DFT results

Within HSE06, tetragonal SnCd2SiP4 in I-4 is found to have a calculated Eg of 2.03 eV.

cubic ordered Ba0.25Sr0.75O in Pm-3m was studied in HSE06, where its calculated Eg equals 3.90 eV.

When ZnTe (F-43m) is measured, the band gap is 2.26 eV (cubic, 300 K). sphalerite ZnTe was studied in HSE06, where its calculated Eg equals 2.24 eV.

Be4TeO7 in F-43m was studied in HSE06, where its calculated Eg equals 3.53 eV.

monoclinic Dy2PbTe4 in P2/m was studied in r²SCAN (remark: 4f levels left out), where its calculated Eg equals 1.42 eV.

TlEr3Te2 in C2/m was studied in HSE06 (remark: 4f levels left out), where its calculated Eg equals 0.00 eV.

In experiments on ZnGeP2 (I-42d), the band gap is 2.0 eV (single crystal, absorption edge and electroreflectance). chalcopyrite ZnGeP2 in I-42d was studied in HSE06, where its calculated Eg equals 1.89 eV.

WNi4 in I4/m was studied in r²SCAN, where its calculated Eg equals 0.00 eV.

Within HSE06, monoclinic MoAlO3 in P2_1/m is found to have a calculated Eg of 2.79 eV.

chalcopyrite-type LiPN2 was studied in DD-r²SCANH, where its calculated Eg equals 6.23 eV.

monoclinic Ho5AsS5 in C2/m was studied in r²SCAN (remark: 4f levels left out), where its calculated Eg equals 0.00 eV.

Within r²SCANh, CaGa2Se4 in Fddd is found to have a calculated Eg of 3.05 eV.